Within PBE+D3(BJ), SnSiGe2S4Se4 (Pm, No. 6) (remark: doubtful) is found to have a DOS near EF (about ±0.4 eV) of 0.156 states/eV per atom. Ga substituting for Si (site 1 of 2) in 6R-CaSi2 (R-3m) (1 in 16) was studied in r²SCAN, where its cell length a equals 3.885 Å, its unit-cell parameter c equals 30.35 Å, its mean dopant–neighbour distance over the 3 closest atoms equals 2.412 Å and its lattice volume change on a per-atom basis equals 0.852 %. Within WC, an ultrathin sheet of HfSeTe is found to have a calculated band gap of 0.00 eV. The (11-20) surface of Cs2BrCl (R-3m) (10.0 Å film) was studied in PBEsol, where its surface formation energy equals 0.18 J/m2. Within PBEsol, the (001) facet of zinc tin trioxide (C2/m, No. 12) (5.9 Å thick) is found to have a surface formation energy of 0.73 J/m2. Se(S)^0 (site 2 of 2) in Pb5S4Se (C2/m, No. 12) (30-atom host supercell, chemical potentials taken from the elemental phases) was studied in MACE-MPA-0 (machine-learned potential), where its E_form equals -0.06 eV. Within PBE, O(i)^0 in fcc aluminium (simulation box of 27 atoms) (remark: doubtful) is found to have a DOS near EF (about ±0.4 eV) of 0.384 states/eV per atom. Within MACE-MPA-0 (machine-learned potential), a neutral Zn-on-Mg antisite (site 2 of 2) in Mg3ZnO4 (Cmmm) (32-atom cell, from the pure elements) is found to have an E_form of 2.83 eV. antifluorite dirubidium sulfide was studied in PBE, where its cell length a equals 7.831 Å, its D_calc equals 2.808 g/cm3, its mean nearest-neighbour (NN) spacing equals 3.391 Å and its mean interatomic distance between sulfur and its 8 nearest neighbouring atoms equals 3.391 Å. In the lab, it shows a = 7.65 Å (antifluorite) and a density of 2.9 g/cm³. The (11-20) facet of Al2InBSb4 (R3m, No. 160) (6.3 Å thick) was studied in PBE, where its calculated band gap equals 0.00 eV. Si5C3 (P3m1, No. 156) was studied in MEAM (force field), where its ΔH_mix from the P63/mmc end members C and Si equals 102.8 meV atom⁻¹. Within PBEsol, Cr(i)^0 in chromic fluoride (R-3c, No. 167) (simulation box of 32 atoms) (remark: doubtful) is found to have a calculated largest eigenvalue gap in the neighborhood of the Fermi level of 0.757 eV. Within PBE, KLaTi2O6 (Amm2) is found to have a cell length a of 7.860 Å, a unit-cell parameter b of 5.586 Å and a unit-cell parameter c of 5.605 Å. Within r²SCAN, orthorhombic copper germanium selenide is found to have a formation energy of -0.30 eV atom⁻¹. When it is measured, the formation enthalpy is -173.9 kJ/mol (298 K, EMF). The (100) facet of wurtzite-derived zinc silicon nitride (7.9 Å thick) was studied in HSE06@PBE, where its calculated band gap equals 3.46 eV. The (100) facet of InPd2Lu2 (P4/mbm, No. 127) (11.4 Å thick) was studied in PET-OMat-S (machine-learned potential), where its surface formation energy equals 1.17 J/m2. Within LDA, AlGa3As4 (Cm) is found to have a cell length a of 14.78 Å, a unit-cell parameter b of 3.973 Å, a unit-cell parameter c of 6.873 Å, a D_calc of 4.980 g/cm3, a mean nearest-neighbour (NN) spacing of 2.435 Å and a conventional unit cell angle β of 117.7 degrees. The (010) surface of Al4P2AsSb (Cm) (8.1 Å film) was studied in PBE+D4, where its ionisation energy equals 5.45 eV. The (110) facet of β-cobalt monoaluminide (14.1 Å thick) was studied in LDA, where its DOS near EF (about ±0.2 eV) equals 0.528 states/eV per atom. Hf2TaNb2C5 (C2/m) was studied in r²SCAN, where its DOS near EF (about ±0.4 eV) equals 0.284 states/eV per atom. Ta(V) in Heusler SnCo2V (1/8 substitution) was studied in PW91 (remark: doubtful), where its DOS near EF (about ±0.4 eV) equals 0.833 states/eV per atom and its spin polarization near the Fermi level equals 50.07 %. Bi(Se) (site 2 of 2) in HgCd5Se2Te4 (P3m1, No. 156) (1/6 substitution) was studied in PBE, where its cell length a equals 4.612 Å, its unit-cell parameter c equals 22.59 Å, its mean dopant–neighbour distance over the 4 closest atoms equals 2.896 Å and its lattice volume change on a per-atom basis equals 1.395 %. AlGaInSb3 (P3m1, No. 156) was studied in PBE, where its lowest Γ-point phonon frequency excluding acoustic modes (imaginary reported as negative) equals 35.33 cm^-1. Within optB88-vdW, an ultrathin sheet of HfSSe (C2/m, No. 12) (1L) is found to have a calculated minimum direct band gap of 0.967 eV. An ultrathin sheet of NbSSe (P-3m1, No. 164) (1L) was studied in PBE+D3(BJ), where its cleavage energy Ecl equals 0.54 J/m2. ZnNi4Zr (F-43m, No. 216) was studied in PBEsol, where its cell length a equals 6.683 Å. Measurements on it find a = 6.792 Å (powder, X-ray diffraction). Within PBE, the (11-20) facet of InGdN2 (R-3m, No. 166) (3.5 Å thick) is found to have an ionisation energy of 3.65 eV. An ultrathin sheet of rhombohedral dibismuth triselenide (R-3m, No. 166) (2L) was studied in rev-vdW-DF2, where its cleavage energy Ecl equals 0.32 J/m2. Pb3K2P (R-3m, No. 166) was studied in PBEsol (remark: doubtful), where its DOS near EF (about ±0.4 eV) equals 0.415 states/eV per atom. Within PET-OMat-S (machine-learned potential), V substituting for Zr (next to 6 N) in HfZr2CN2 (P3m1) (1 in 8) is found to have a substitution energy of 2.07 eV. Within r²SCAN, the (11-20) facet of TaTiC2 (R-3m, No. 166) (9.3 Å thick) is found to have a DOS near EF (about ±0.2 eV) of 0.362 states/eV per atom. Ca2AsP5 (Cm, No. 8) was studied in LDA (remark: doubtful: it includes the strain energy of another functional's geometry), where its enthalpy of mixing ΔH_mix from the C2/m end members CaAs3 and CaP3 equals 22.48 meV atom⁻¹.